DFT results

compound; symmetry; system; expt.; functional; remark; B0 [GPa]
MnCoFe2Al8; P4/mmm; 1 + 1 superlattice; -; DFT (PBEsol); -; 153
TiCrMn; I4mm; -; -; hybrid DFT (HSE06); -; 226
PdTeSe; P3m1; SL with (m, n) = (1, 1); -; optB88-vdW; -; 56
TaMoCu3Ni3; P3m1; SL with (m, n) = (2, 2); -; MACE-MPA-0 (machine-learned potential); -; 177
Heusler TaCo2Al; -; -; -; DFT-LDA; doubtful; 230
MgSiAsP; I212121; SL with (m, n) = (1, 1); -; DFT (PBEsol); -; 69
AlB2-type tantalum diboride; -; -; bulk modulus = 336.3 GPa (AlB2-type hexagonal, powder, equation of state from high-pressure X-ray diffraction); DFT (PBEsol); -; 319
V2RuPt; Pmmm; 1 + 1 superlattice; -; DFT (PBEsol); -; 267
Pb3S2I2; C2/m; -; -; PET-MAD-S 1.6 (machine-learned potential); -; 19
Mn2Co4SiGe; P4/nmm; 2 + 2 superlattice; -; DFT-LDA; -; 255
3R-niobium(IV) selenide; -; -; NbSe2 (P63/mmc): bulk modulus = 41 GPa; rVV10; -; 46
InBiTe2; R-3m; -; -; DFT (r2SCAN); -; 33
Pt2Al; I4/mmm; -; -; optPBE-vdW; -; 192
Mo6AlPt; Pm-3; 1 + 1 superlattice; -; PET-MAD-S 1.6 (machine-learned potential); -; 218
Zn4TeSSe2; I-4; SL with (m, n) = (1, 1); -; PET-OMat-S (machine-learned potential); -; 54
Hf2Ti2Te3Se3; P-1; SL with (m, n) = (2, 2); -; SevenNet-l3i5 (machine-learned potential); -; 42
ZrTiAl6; P4/nmm; 2 + 2 superlattice; -; DFT-LDA; -; 114
Rh2PtTi2Al2; R3m; SL with (m, n) = (1, 1); -; PET-OMat-S (machine-learned potential); -; 153
Cd2TaN3; Cmc21; -; -; PET-OMAD-S (machine-learned potential); -; 129
ordered Ta2.5Nb2.5Mn; Pmma; SL with (m, n) = (2, 2); -; SevenNet-l3i5 (machine-learned potential); -; 187
AgAu; Pmma; SL with (m, n) = (3, 3); -; EAM (force field); -; 120
FePdNi2; P4/mmm; -; -; MACE-MPA-0 (machine-learned potential); -; 186
CsKBa2Sb2; P-6m2; SL with (m, n) = (2, 2); -; PET-OMAD-S+D3(BJ) (machine-learned potential); -; 27
Ga4Se4TeS; Pmm2; SL with (m, n) = (2, 2); -; SevenNet-0 (machine-learned potential); -; 20